{"formula": "ZrAsBr", "case": "two-dimensional (2D) nanosheet, under an in-plane biaxial strain of +2%", "xc": "DFT (PBEsol)", "remark": "doubtful", "EA [eV]": 4.47}
{"formula": "NaLiTaNbO6", "sg": "R3", "case": "-2.4% biaxial strain in the (0001) plane", "xc": "DFT (PBE)", "remark": "doubtful", "hole effective mass mh* harmonically averaged over directions [m_0]": 2.496}
{"formula": "In3BN4", "sg": "P3m1", "xc": "DFT (PBE)", "ρ_calc [g/cc]": 6.297, "mean distance to the closest neighbouring atom [angstrom]": 1.946, "lattice parameter along the a axis [angstrom]": 3.373, "unit cell dimension c [angstrom]": 11.01, "⟨d⟩ from the B site to its 4 NNs [angstrom]": 1.879}
{"formula": "SrPbZr2O6", "sg": "I-42m", "case": "uniaxial strain ε = +2% along [100]", "xc": "DFT (PBEsol)", "computed smallest valence-to-conduction band gap at the same k-point [eV]": 3.343}
{"formula": "InGaB2N4", "sg": "Amm2", "xc": "DFT (PBEsol)", "computed smallest valence-to-conduction band gap at the same k-point [eV]": 1.806}
{"formula": "Mo2Pt4NiSi5", "sg": "Pm", "case": "+2% uniaxial strain along [001], other dimensions held", "xc": "DFT-LDA", "computed electronic band gap [eV]": 0.00}
{"formula": "GeTa2C2Sn", "sg": "P3m1", "case": "(0001)-plane biaxial strain: -1%", "xc": "MACE-MPA-0 (machine-learned potential)", "mean atomic volume [Å³ per atom]": 16.6}
{"formula": "InAlAs2", "sg": "P3m1", "case": "uniaxial strain ε = +1.2% along [0001]", "xc": "DFT (PBEsol)", "mean atomic volume [Å³ per atom]": 25.6}
{"formula": "Al3P2As", "sg": "Imm2", "case": "(001)-plane biaxial strain: +1.6%", "xc": "DFT-LDA", "strain energy per atom [meV/atom]": 3.855, "⟨σ∥⟩ (tension positive) [GPa]": 1.866}
{"formula": "ScTiGa2", "sg": "Pmm2", "xc": "DFT (PBEsol)", "formation energy from the elements [eV per atom]": -0.32}
{"formula": "zincblende SnGe", "xc": "WC", "formation energy from the elements [eV per atom]": 0.02}
{"formula": "In3GaP4", "sg": "Cm", "xc": "HSE06 hybrid DFT", "computed electronic band gap [eV]": 1.59, "measured": "In0.75Ga0.25P (P63mc): band gap = 1.6 eV (nanostructure, 10 K, photoluminescence assigned to band-to-band emission)"}
{"formula": "WMoS4", "sg": "P-6m2", "case": "at 2 GPa", "xc": "PBE+D3(BJ)", "remark": "without LO-TO splitting", "maximum zone-center phonon frequency (no LO-TO splitting) [cm^-1]": 472}
{"formula": "TiSn2S6", "case": "two-dimensional (2D) nanosheet, under an in-plane biaxial strain of +1.5%", "xc": "DFT-LDA", "strain energy per atom [meV/atom]": 4.306, "mean normal membrane stress (tension positive) [N/m]": 1.282}
{"formula": "K2NaAlF6", "sg": "Fm-3m", "case": "-2% biaxial strain in the (111) plane", "xc": "DFT (PBE)", "computed smallest valence-to-conduction band gap at the same k-point [eV]": 6.961}
{"formula": "Cu3Ni3In2Sb2", "sg": "Pmm2", "case": "(001)-plane biaxial strain: -3.6%", "xc": "DFT (PBEsol)", "mean atomic volume [Å³ per atom]": 15.4}
{"formula": "CsCuVN2", "sg": "P-4m2", "xc": "HSE06 hybrid DFT", "remark": "doubtful", "maximum site-projected spin moment [μ_B]": 1.063}
{"formula": "Ga", "sg": "Cmce", "case": "-2% uniaxial strain along [010]", "xc": "DFT (PBE)", "DOS within ~0.2 eV of EF [states/eV per atom]": 0.236, "Fermi velocity averaged over the Fermi surface [10⁵ m/s]": 7.727}
{"formula": "HfAl", "sg": "P4/mmm", "xc": "PET-MAD-S 1.6 (machine-learned potential)", "remark": "without LO-TO splitting", "maximum zone-center phonon frequency (no LO-TO splitting) [cm^-1]": 291}
{"formula": "InSbSeTe2", "case": "two-dimensional (2D) nanosheet", "xc": "DFT (PBEsol)", "hole effective mass mh* harmonically averaged over directions [m_0]": 0.300}
{"formula": "Sn2CGe", "sg": "Pmn2_1", "xc": "PET-MAD-S 1.6 (machine-learned potential)", "Voigt–Reuss–Hill shear modulus [GPa]": 44.92, "E_Hill [GPa]": 113.2}
{"formula": "Ti2SiGe3", "sg": "C222", "xc": "revTPSS", "DOS within ~0.4 eV of EF [states/eV per atom]": 0.358}
{"formula": "HfGeO4 (hafnium germanate)", "sg": "I4_1/a", "case": "(001)-plane biaxial strain: +3%", "xc": "DFT (PBE)", "computed smallest valence-to-conduction band gap at the same k-point [eV]": 3.831}
{"formula": "Ga3B3N5As", "sg": "P3m1", "xc": "rev-vdW-DF2", "remark": "doubtful", "DOS within ~0.4 eV of EF [states/eV per atom]": 0.111}